NaCl-type barium oxide by BLYP -> compression modulus 64 GPa; vs experimental value: bulk modulus 70.7 GPa (298 K, adiabatic)
L12 trinickel aluminide by AM05 -> compression modulus 207 GPa; vs experimental value: bulk modulus 165 GPa (powder, energy-dispersive XRD in diamond anvil cell)
Br1 Cu1 Se3 (#53) by r2SCAN, Reuss's bound at 300 K -> compression modulus 14 GPa
manganese aluminate spinel (#227) by r2SCAN+U, Reuss's bound at 300 K -> compression modulus 193 GPa; vs experimental value: bulk modulus 200 GPa (single crystal, Brillouin scattering)
calcium magnesium orthosilicate olivine by r2SCAN, Reuss's bound at 300 K -> compression modulus 104 GPa; vs experimental value: bulk modulus 113 GPa (monticellite, 300 K)
palladium cobaltate delafossite by optB86b-vdW -> compression modulus 217 GPa; vs experimental value: bulk modulus 224 GPa (3-layer polytype, powder, high-pressure XRD to 10 GPa)
hcp magnesium (#194) by rVV10 -> compression modulus 37 GPa; vs experimental value: bulk modulus 35 GPa (hcp, 298 K)
orthorhombic CsPbBr3 (Pnma) by BEEF-vdW -> compression modulus 16 GPa; vs experimental value: bulk modulus 17.5 GPa (orthorhombic perovskite, 300 K, high-pressure synchrotron powder XRD)
NaCaB5O6(OH)6·5H2O (P-1) by BEEF-vdW -> compression modulus 26 GPa
zircon-type LuPO4 (I41/amd) by r2SCAN+rVV10 -> compression modulus 169 GPa; vs experimental value: bulk modulus 169.3 GPa (Hill average of elastic constants measured by Brillouin scattering)
gillespite (BaFeSi4O10) by revTPSS, Reuss's bound, as under hydrostatic pressure -> compression modulus 78 GPa; vs experimental value: bulk modulus 62 GPa (gillespite I (tetragonal), single crystal, isothermal, static compression)
perovskite potassium magnesium fluoride (#221) by LAK -> compression modulus 86 GPa; vs experimental value: bulk modulus 71.2 GPa (cubic perovskite, high-pressure synchrotron powder x-ray diffraction)
Ca3 Fe2 O12 Si3 (#230) by r2SCAN meta-GGA -> compression modulus 155 GPa; vs experimental value: bulk modulus 159 GPa (andradite, single crystal, isothermal, static compression)
iron pyrite (FeS2) by r2SCAN+rVV10 -> compression modulus 162 GPa; vs experimental value: bulk modulus 141.2 GPa (X-ray diffraction in diamond-anvil cells)
C14 TiCr2 by r2SCAN+rVV10 -> compression modulus 216 GPa; vs experimental value: bulk modulus 159 GPa (C14)
zirconium silicon sulfide (#129) by PBEsol, Reuss's bound at 300 K, on the crystal relaxed again in that -> compression modulus 135 GPa; vs experimental value: bulk modulus 141 GPa (tetragonal PbFCl-type, high-pressure synchrotron XRD)